Mg₃Sc₉O₂ (magnesium scandium oxide) (P3̄m1), Ni at the Mg position (Ni(Mg)) (site 1 of 2), 1 of 6 replaced / r2SCAN / density of states within about 0.4 eV of the Fermi level: 0.900 states/eV per atom
Sr₂NbO₄ (strontium niobium oxide) (I4/mmm) / MACE-MPA-0 (machine-learned potential) / shear modulus (Hill average): 50.96 GPa / Young's modulus (Hill average): 133.6 GPa / elastic constant C11: 226.6 GPa / elastic constant C12: 45.34 GPa / elastic constant C13: 78.88 GPa / elastic constant C33: 201.0 GPa
ordered K₀.₂Na₀.₈I (Immm), Cs at the K position (Cs(K)), 1 of 5 replaced / HSE06 / substitution energy: 0.2 eV
CaAgTl₂Al intermetallic (F222) / r2SCAN / density of states within about 0.4 eV of the Fermi level: 0.337 states/eV per atom
Li₂HfBr₆ (lithium hafnium bromide) (P3̄1m), 2D sheet, 1-layer slab / HSE06+D3 / cleavage energy: 0.1 J/m2
ordered Sn₀.₂₅Ge₀.₇₅Se₀.₂₅Te₀.₇₅ (R3m), neutral Te vacancy (V(Te)) (next to 6 Ge), 32-atom cell, μ_i = μ_i(pure element) / LDA (remark: doubtful: it includes the strain energy of another functional's geometry) / formation energy: 3.0 eV
Sc3In2Te6 (C2/m), (110) surface, 11.9 Å film / HSE06 (remark: doubtful: it includes the strain energy of another functional's geometry) / surface energy: 0.3 J/m2
Sb₆S₃Se₂Te₄ (Cm), 2D sheet, 1-layer slab / PBEsol+D3(BJ) / computed band gap: 0.6 eV
Ba₂YOsO₆ (barium yttrium osmium oxide) (Fm3̄m) / r2SCAN (remark: not the ground state) / largest spin moment on one atom: 1.609 μB [experiment: ordered moment = 1.65 μB (cubic ordered double perovskite, for Os, 3.5 K, magnetic neutron powder diffraction)]
Na2SrO2 (P-3m1), (11-20) surface, 11.2 Å film / HSE06 / computed band gap: 3.0 eV
CaNi₄Si₂ (calcium nickel silicide) (I4/mcm) / PET-OMat-S (machine-learned potential) (remark: without LO-TO splitting) / highest zone-center phonon: 405 cm-1
Mg₆FePd₅In₂ intermetallic (P1), pair in the close arrangement / PBEsol / density of states within about 0.4 eV of the Fermi level: 0.425 states/eV per atom / spin polarisation near the Fermi level: -15.45 % / net spin moment of the cell: 3.561 μB / largest spin moment on one atom: 2.085 μB / interaction energy of the pair (negative for attraction): -0.243 eV